Calculated properties

BaSrHfTiO6 (Pmmm), -3% uniaxial strain along [001]; PBE+U; volume per atom: 13.5 Å³ per atom
MgZnO2 (Cm); rigid-ion Morse (force field); volume per atom: 11.8 Å³ per atom
Fe7Ni (Im-3m), -1.5% uniaxial strain along [110]; EAM (force field); volume per atom: 11.6 Å³ per atom
Be3ZnO4 (Amm2), +2.25% uniaxial deformation along [010]; DFT-PBE; volume per atom: 8.8 Å³ per atom
Pt2Al3 (P-3m1), (0001) biaxial strain, ε = -1.6%; DFT-PBEsol; volume per atom: 15.6 Å³ per atom
Cs2Pb2Cl3I3 (P-4m2), under 1.5 GPa pressure; r²SCAN+rVV10; volume per atom: 40.5 Å³ per atom
ScPb2TaSe6 (Fm-3m); MACE-MPA-0 (machine-learned potential); volume per atom: 26.8 Å³ per atom
NbIrGe (Pnma), -0.75% biaxial strain in the (001) plane; MACE-MPA-0 (machine-learned potential); volume per atom: 15.6 Å³ per atom [lab value: unstrained NbIrGe (Pnma): volume 15.52 Å³/atom (diffraction)]
LiYCu4 (F-43m), -2.25% uniaxial deformation along [110]; DFT-PBEsol; volume per atom: 14.6 Å³ per atom
In2CS (R-3m); DFT-PBEsol; volume per atom: 16.6 Å³ per atom
SrTiO3 (strontium titanium oxide) (P4mm), (001) biaxial strain, ε = +1.6%; DFT-PBE (remark: doubtful: the cell's symmetry or starting geometry may have kept it from a lower structure); volume per atom: 12.5 Å³ per atom [lab value: unstrained SrTiO3 (Pm-3m): volume 11.91 Å³/atom (diffraction)]
RhCo4 (R-3m), +1.5% uniaxial strain along [0001]; DFT-PBEsol; volume per atom: 11.3 Å³ per atom
BaH2GeO4 (I-42d), under 6 GPa pressure; PET-OMAD-S (machine-learned potential); volume per atom: 11.8 Å³ per atom
ZnS (P63/mmc); PBE+D3(BJ); volume per atom: 16.3 Å³ per atom [lab value: ZnS (8-layer polytype, P63mc): volume 19.71 Å³/atom (diffraction)]
2H-silicon carbide (P63mc), wurtzite input cell; DFT-PBE; volume per atom: 10.5 Å³ per atom [lab value: volume 10.34 Å³/atom (diffraction)]
IrNiSi2 (Pmn21); DFT-r2SCAN; volume per atom: 13.2 Å³ per atom